Formula; Space group; Case; Theory; Result; lab value
SnGe6Pb; P3m1; +2.25% biaxial strain parallel to (0001); DFT-LDA; "lattice constant a 4.236 Å; cell length c 13.56 Å; theoretical density 6.000 g cm⁻³; average nearest-neighbor distance ⟨dNN⟩ 2.527 Å; minimum first-shell distance around Sn 2.606 Å; longest Sn–X distance (X = first-shell neighbor) 2.648 Å"; -
Pb2SeTe; P4/mmm; uniaxial strain ε = +1.5% along [110]; GGA-PBE; "lattice constant a 4.564 Å; cell length c 6.401 Å; theoretical density 7.736 g cm⁻³; average nearest-neighbor distance ⟨dNN⟩ 3.200 Å; minimum first-shell distance around Se 3.200 Å; longest Se–X distance (X = first-shell neighbor) 3.253 Å"; -
InGa2AlO6; R3; +2% biaxial strain in the (0001) plane; GGA-PBE; "lattice constant a 5.246 Å; cell length c 13.47 Å; theoretical density 5.856 g cm⁻³; average nearest-neighbor distance ⟨dNN⟩ 1.974 Å; minimum first-shell distance around Ga 1.970 Å; longest Ga–X distance (X = first-shell neighbor) 2.157 Å"; -
Lu2Y; R-3m; -; GGA-PBEsol; "lattice constant a 3.463 Å; cell length c 24.82 Å; theoretical density 8.481 g cm⁻³; average nearest-neighbor distance ⟨dNN⟩ 3.382 Å"; -
Si3CGe2; I-4m2; -; GGA-PBEsol; "lattice constant a 3.621 Å; cell length c 15.66 Å; theoretical density 3.904 g cm⁻³; average nearest-neighbor distance ⟨dNN⟩ 2.191 Å"; -
Ti7IrSi8; Pm; -1% biaxial strain in the (001) plane; GGA-PBEsol; "lattice constant a 4.891 Å; b 3.652 Å; cell length c 12.73 Å; theoretical density 5.494 g cm⁻³; average nearest-neighbor distance ⟨dNN⟩ 2.453 Å; minimum first-shell distance around Ti 2.489 Å"; -
MgV2O6; C2/m; -; GGA-PBEsol; "lattice constant a 9.872 Å; b 3.461 Å; cell length c 7.001 Å; theoretical density 3.116 g cm⁻³; average nearest-neighbor distance ⟨dNN⟩ 1.737 Å; β (conventional cell) 98.07 degrees"; a = 9.279, b = 3.502, c = 6.731 Å (powder, X-ray diffraction, on the paper's own axes)
HfRhGe; P-62m; uniaxial strain ε = +2% along [0001]; r2SCAN meta-GGA; "lattice constant a 6.523 Å; cell length c 3.992 Å; theoretical density 11.99 g cm⁻³; average nearest-neighbor distance ⟨dNN⟩ 2.602 Å; minimum first-shell distance around Hf 2.783 Å; longest Hf–X distance (X = first-shell neighbor) 3.359 Å"; unstrained HfRhGe (P-62m): a = 6.591, c = 3.882 Å (X-ray powder diffraction)
BaAl2ZrO6; P4/mmm; -; GGA-PBEsol; "lattice constant a 3.744 Å; cell length c 7.460 Å; theoretical density 6.010 g cm⁻³; average nearest-neighbor distance ⟨dNN⟩ 1.998 Å; minimum first-shell distance around O 1.807 Å; longest O–X distance (X = first-shell neighbor) 1.923 Å"; -
RhCo4Ni; Cm; +1% biaxial strain parallel to (001); GGA-PBE; "lattice constant a 9.371 Å; b 2.596 Å; cell length c 5.956 Å; theoretical density 9.433 g cm⁻³; average nearest-neighbor distance ⟨dNN⟩ 2.477 Å; minimum first-shell distance around Ni 2.450 Å"; -
PdPtCo2O4; P2/m; +1.5% biaxial strain parallel to (010); GGA-PBE; "lattice constant a 5.032 Å; b 2.819 Å; cell length c 6.278 Å; theoretical density 9.356 g cm⁻³; average nearest-neighbor distance ⟨dNN⟩ 1.948 Å; minimum first-shell distance around Pd 2.050 Å"; -
SnO2; Fd-3m; at 1.5 GPa; GGA-PBE; "lattice constant a 8.859 Å; theoretical density 2.880 g cm⁻³; average nearest-neighbor distance ⟨dNN⟩ 1.918 Å; mean Sn-site bond distance (CN = 4) 1.918 Å"; SnO2 (cassiterite, P42/mnm) at ambient pressure: density = 7 g/cm³ (synthetic)